Calculations on Cd5Cu3Cs4Sb15 (R3, no. 146) with r2SCAN yield a high-frequency dielectric constant of 15.04.
With rev-vdW-DF2, we obtain for InBiSr2O6 (R-3, no. 148) a volume per atom of 14.5 Å³/atom.
With r2SCAN, we obtain for Cd4PdPr (Cmcm, no. 63) a formation enthalpy of -0.39 eV atom⁻¹.
With r2SCAN, we obtain for TiCs2F6 (P-3m1, no. 164) a mass density of 4.27 g cm⁻³, an energy above the lowest-energy combination of other phases of -49 meV atom⁻¹ and an E_coh of 4.81 eV atom⁻¹. Experiment gives TiCs2F6 (P-3m1) a density of 4.1 g/cm³.
Calculations on PbBr2 (Pnnm, no. 58) with r²SCAN+rVV10 yield a total magnetic moment per atom of 0.00 μB per atom.
With r2SCAN, we obtain for LiSbS2 (Fdd2, no. 43) a volume per atom of 21.0 Å³/atom.
Calculations on NaBaNiGa (Cmcm) (wavelength: 633, thickness: 10) with r2SCAN yield a CIE 1976 colour parameter b* of 6, a CIELAB chroma C*_ab of 6, an integrated solar absorptance A_sol of an optically flat surface of 42 %, a light transmittance τ_v of a layer of thickness 10 nm under daylight illumination of 49 %, a photon-energy span of the hyperbolic band of 0.00 eV and a reflectivity difference ΔR between polarisations at λ = 633 nm of 10 points.
Calculations on CsBi2CuS4 (Cmcm) with HSE06 yield a computed smallest direct gap of 1.17 eV.
With r²SCAN+rVV10 with independent particles and HSE06's gap, at long wavelengths, we obtain for W5Cu6S10I6 (P1, no. 1) (gap: HSE06, wavelength: 589, thickness: 500) a long-wavelength refractive index (IPA) of 2.74 and an independent-particle birefringence Δn in the long-wavelength limit of 0.310.
With r2SCAN, we obtain for IrSbS (Pmn21, no. 31) a mass density of 9.87 g cm⁻³. Measurements on IrSbS (pyrite type, P213) find a density of 10.45 g/cm³ (298 K, ordered, X-ray density).
With r²SCAN+rVV10, we obtain for Bi2Pb2Sr (R-3m, no. 166) a mass density of 8.50 g cm⁻³, an energy above the lowest-energy combination of other phases of 0 meV atom⁻¹, an E_coh of 3.08 eV atom⁻¹ and an electronic density of states at the Fermi level N(E_F) of 0.04 per eV per atom.
Calculations on In3AsTe2Br2 (P3m1) with r²SCAN+rVV10 yield an electron effective mass m* of 0.14 mₑ.
With PBEsol, we obtain for CaBN (C2/m, no. 12) a minimum eigenvalue of the electron-phonon resistivity tensor ρ_e-ph at 300 K of 13.21 micro-ohm cm, an electrical resistivity anisotropy ratio (max/min) of 6.09, a ρ_ph(77 K) from Ziman's resistivity formula of 1.47 micro-ohm cm, a temperature coefficient of resistivity (TCR) due to electron-phonon scattering at 300 K of 0.46 % per K, a τ_Drude(300 K) of 15.8 fs and a plasma frequency (PBEsol) of 3.59 eV.
With a learned potential, quasi-harmonic to first order, on a structure that the potential relaxed and DFT didn't, we obtain for BiRhDy (F-43m, no. 216) an orientationally averaged coefficient of linear thermal expansion α at 300 K from a machine-learned interatomic potential of 11.5 ppm/K, an average coefficient of linear thermal expansion between 300 and 1000 K from a machine-learned interatomic potential of 11.7 ppm/K, an average Grüneisen parameter at 300 K from a machine-learning potential of 1.97, a MLIP-predicted isochoric thermal pressure coefficient at 300 K of 3.37 MPa/K, an α_a(300 K) from a machine-learned interatomic potential of 11.5 ppm/K and an α_b (300 K, MLIP) of 11.5 ppm/K.
With r²SCAN+rVV10, we obtain for Pt2Al3Si (Pn-3m) a minimum plasma frequency over polarization directions of 6.24 eV, an integrated solar absorptance A_sol of an optically flat surface of 26 % and a volume-normalized absorption cross-section of a small spherical particle in water, averaged over λ = 400–700 nm of 35.6 μm² per μm³.
Calculations on Bi2Cd2LiRb (P-3m1, no. 164) with r2SCAN yield a total magnetic moment per atom of 0.00 μB per atom.
With r2SCAN, we obtain for Nb3PbS6 (P63/mcm, no. 193) a transparency bandwidth above the lowest plasmon energy of 0.64 eV, a photon-energy span of the hyperbolic band of 0.15 eV, a CIELAB chroma C*_ab of 1, a CIE 1976 lightness (L*) of 66, a color coordinate a* of 0.00 and a CIE 1976 colour parameter b* of 1.
Calculations on willemite-II Si3N4 with PBEsol yield a volume per atom of 9.6 Å³/atom. As measured, Si3N4 (P63/m) has a volume of 10.40 Å³/atom (295 K, diffraction).
Calculations on NdSbTe (P4/nmm, no. 129) with r²SCAN+rVV10 yield a formation enthalpy of -1.41 eV atom⁻¹.
With r²SCAN+rVV10, we obtain for GaNH2F2 (C2/m, no. 12) a mass density of 3.29 g cm⁻³, an energy above the lowest-energy combination of other phases of 47 meV atom⁻¹ and an E_coh of 3.96 eV atom⁻¹.
Calculations on Sr2Pd18Sb3P7 (P3m1) with r2SCAN yield a lowest optical phonon frequency of 18 1/cm, a highest Γ-point phonon frequency without LO–TO splitting of 430 1/cm and a ν(Sr) for oscillation in unison with its own images of 44 1/cm.
Calculations on YbLa2S4 (I-42d, no. 122) with HSE06 yield a computed smallest direct gap of 1.73 eV.
With Boltzmann equation in PET-MAD, on a structure that the potential relaxed and DFT didn't, we obtain for ReZnN3 (Cc, no. 9) (temperature: 300, grain: 50) a ratio of coherences' conductivity κ_C to total lattice thermal conductivity at 300 K (Boltzmann equation, machine-learned force field) of 2 %, a four-phonon scattering fraction for heat-carrying phonons at 300 K (BTE, MLIP) of 14 %, a phonon mean free path at 50% cumulative lattice thermal conductivity at 300 K (BTE, machine-learning potential) of 40.2 nm and an orientationally averaged lattice thermal conductivity κ_lat with grain-boundary scattering (d = 50 nm, T = 300 K, ML potential, BTE) of 2.71 W m-1 K-1.
With r2SCAN, we obtain for RhLiH2 (R-3m, no. 166) a formation enthalpy of -0.32 eV atom⁻¹.
With r2SCAN, we obtain for ferroelectric RbH2PO4 a volume per atom of 13.3 Å³/atom. Experimentally, RbH2PO4 (Fdd2) has a volume of 13.04 Å³/atom (diffraction).
Calculations on Sn2BeOF4 (C2/m, no. 12) with r²SCAN+rVV10 yield a mass density of 5.12 g cm⁻³ and an E_coh of 4.73 eV atom⁻¹.
With r2SCAN, we obtain for La2O2Te (I4/mmm, no. 139) a total magnetic moment per atom of 0.00 μB per atom.
Calculations on Co2RbP2 (I4/mmm, no. 139) with r²SCAN+rVV10 yield a mass density of 4.85 g cm⁻³, an energy above the lowest-energy combination of other phases of -79 meV atom⁻¹, an E_coh of 4.15 eV atom⁻¹ and an electronic density of states at the Fermi level N(E_F) of 0.33 per eV per atom.
With r2SCAN, we obtain for ZnNaP (P4/nmm, no. 129) a total (electronic + ionic) dielectric constant of 15.8.
With a calculation of effective masses (r²SCAN on HSE06+D3's structure, without spin-orbit coupling), we obtain for Hg2SeBr2 (I-4m2, no. 119) a hole effective mass in the lightest direction of 0.72 mₑ, a largest principal effective mass of holes of 1.41 mₑ, a splitting between the top two valence bands at the VBM of 0.00 eV, a minimum interband spacing to the next-higher band over near-edge electron states of 2.73 eV and a minimum splitting between the top two valence bands near the VBM of 0.00 eV.
Calculations on Mn3As2 (Ibam, no. 72) with r²SCAN+rVV10 yield a volume per atom of 20.4 Å³/atom.
Calculations on Hg2P3Cl (C2/c, no. 15) with r²SCAN+rVV10 yield a total (electronic + ionic) dielectric constant of 18.1.